sodium antimony disulfide (NaSbS₂) (space group R-3m, rhombohedral) by HSE → calculated minimum direct energy gap 1.76 eV, calculated band gap in the presence of spin-orbit coupling 1.46 eV; vs experiment: NaSbS2 (C2/c): optical gap = 1.73 eV (at room temperature, by diffuse reflectance, on a powder); NaSbS2 (alloy, Fm-3m): smallest direct gap = 2.0 eV (film, optical absorption)
Li₂PdH₄ (space group Cmce, orthorhombic) by G₀W₀@r2SCAN (with r2SCAN's spin-orbit coupling added) → calculated Eg^dir (G0W0+SOC) 2.39 eV, calculated minimum direct gap minus fundamental gap from G0W0 with spin-orbit coupling 0.29 eV
Pb₂SiSe₄ (space group P2/c, monoclinic) by r²SCAN → enthalpy of formation -0.56 eV per atom
La3Th (space group Pm-3m) by PBEsol with the coupling to phonons → Sommerfeld coefficient 60.92 mJ/(mol K²)
Th2CP (space group R-3m) by r²SCAN → electrical resistivity at 300 K 47.1 micro-ohm cm
Li₁₀Zr₆S₁₇ (space group C2/m, monoclinic) by HSE → calculated minimum direct energy gap 1.94 eV
lithium ruthenate (Li₂RuO₃) (space group P2₁/m, monoclinic), spin polarisation off by r²SCAN → crystallographic density Dx 5.24 g/cm³, E_coh per atom 4.69 eV per atom, electronic density of states at the Fermi level N(EF) 0.672 per eV per atom
LaAgPb₂ (space group P4/nmm, tetragonal) by r2SCAN, intrinsic part, bands filled at 300 K → intrinsic spin Hall conductivity calculated with r²SCAN -127 ħ/e S/cm, SHC for spin along the spin-current direction (r2SCAN) 10 ħ/e S/cm